Computed values

According to HSE06, a lanthanum atom occupying a scandium lattice site (La_Sc) in Sc4C3 (scandium carbide) (I-43d) (on 1 of 16 sublattice sites) has a computed largest Eg near the Fermi energy of 1.068 eV and a computed gap between the highest occupied and lowest unoccupied levels of 1.068 eV.
According to HSE06, a neutral vacant oxygen site (Va_O) in TeO3 (tellurium trioxide) (P6_322) (48 atoms per supercell) has a computed largest Eg near the Fermi energy of 1.129 eV and a computed gap between the highest occupied and lowest unoccupied levels of 1.129 eV. Experimentally, undoped TeO3 (VF3-type rhombohedral (phase I, beta-TeO3), R-3c) has a band gap of 3.25 eV (powder).
At the LDA level, a hydrogen atom occupying an oxygen lattice site (H_O) (next to 1 Te) in γ-tellurium dioxide (P2_12_12_1) (on 1 of 16 sublattice sites) shows a computed largest Eg near the Fermi energy of 1.662 eV and a computed gap between the highest occupied and lowest unoccupied levels of 0.041 eV. As measured, undoped TeO2 (α, P41212) has an optical gap of 3.75 eV.
According to HSE06, a bismuth atom occupying a sulfur lattice site (Bi_S) (site 1 of 2) in SnHgS2 (tin mercury sulfide) (P3m1) (on 1 of 18 sublattice sites) (remark: doubtful: it relaxed to a cell whose proportions differ from the given one's by over 8%) has a computed largest Eg near the Fermi energy of 0.967 eV, a computed gap between the highest occupied and lowest unoccupied levels of 0.000 eV, a total spin magnetic moment of the cell of 0.491 Bohr magnetons and a maximum spin magnetic moment on a single atom of 0.131 Bohr magnetons.
According to HSE06, a neutral vacant palladium site (Va_Pd) in pyrite-type palladium pernitride (48 atoms per supercell) (remark: doubtful: the k-points may have missed a band edge, or a crossing of bands) has a computed largest Eg near the Fermi energy of 0.477 eV and a computed gap between the highest occupied and lowest unoccupied levels of 0.477 eV.
At the DSH level, Mg2SiO4 (magnesium orthosilicate) (P-3m1) shows a computed largest Eg near the Fermi energy of 8.853 eV and a computed gap between the highest occupied and lowest unoccupied levels of 8.853 eV. In the lab, Mg2SiO4 (forsterite, Pnma) shows a band gap of 8.7 eV (300 K, normal-incidence specular reflectance).
At the HISS level, a cesium atom occupying a rubidium lattice site (Cs_Rb) in Rb2TeO2F4 (I4/m) (on 1 of 8 sublattice sites) shows a computed largest Eg near the Fermi energy of 6.598 eV and a computed gap between the highest occupied and lowest unoccupied levels of 6.598 eV.
At the HSE06 level, NaGaGeS4 (I-4) shows a computed largest Eg near the Fermi energy of 3.960 eV and a computed gap between the highest occupied and lowest unoccupied levels of 3.960 eV.